Q: What does hybrid DFT (HSE06) give for Al4SbSiTe3 (P3m1, trigonal)?
A: The computed band gap is 0.81 eV.

Q: What does hybrid DFT (HSE06) give for Li2Mo6S3Se3 (P-3, trigonal)?
A: The computed band gap is 0.43 eV.

Task: estimate the DFT (r2SCAN) result for Ag2BaS4Sn (I222, orthorhombic).
Answer: computed band gap 0.82 eV
Experimentally, it has a band gap of 1.77 eV (powder, UV-Vis-NIR diffuse reflectance).

Task: estimate the hybrid DFT (HSE06) result for Al2FeN4Si (Pmn21, orthorhombic).
Answer: computed band gap 3.40 eV

Task: estimate the hybrid DFT (HSE06) result for Ca6HgSn2Te9 (P-31m).
Answer: computed band gap 0.74 eV

Q: What does DD-r2SCANH with spin-orbit coupling give for AlBe3CuO5 (R3m, rhombohedral)?
A: The computed band gap is 4.62 eV.

Q: What does hybrid DFT (HSE06) give for CoO56P6Pb21V7 (R3, rhombohedral)?
A: The computed band gap is 2.58 eV.

Task: estimate the DFT (r2SCAN) result for Cl9Cu2H4Li2Mg2P (P1, triclinic).
Answer: computed band gap 2.95 eV

Task: estimate the hybrid DFT (HSE06) result for InAlO2 (R-3m).
Answer: computed band gap 0.00 eV

Task: estimate the hybrid DFT (HSE06) result for F7KMg2Rb2 (I4/mmm, tetragonal).
Answer: computed band gap 8.96 eV

Q: What does hybrid DFT (HSE06) give for AlIn2Li3S10Zn4 (P1, triclinic)?
A: The computed band gap is 3.20 eV.

Task: estimate the DD-r2SCANH with spin-orbit coupling result for AlAsTeZn (P-421m, tetragonal).
Answer: computed band gap 2.46 eV

Task: estimate the hybrid DFT (HSE06) result for BaHO2Y (P4/mmm, tetragonal).
Answer: computed band gap 3.82 eV

Task: estimate the HSE06 with spin-orbit coupling result for CsMgBi (Cmcm).
Answer: computed band gap 0.23 eV

Q: What does DD-r2SCANH with spin-orbit coupling give for Cd5GaGe3Li7O16 (P1, triclinic)?
A: The computed band gap is 4.68 eV.

Task: estimate the HSE06 with spin-orbit coupling result for Ca4Bi2O (Pnma).
Answer: computed band gap 0.90 eV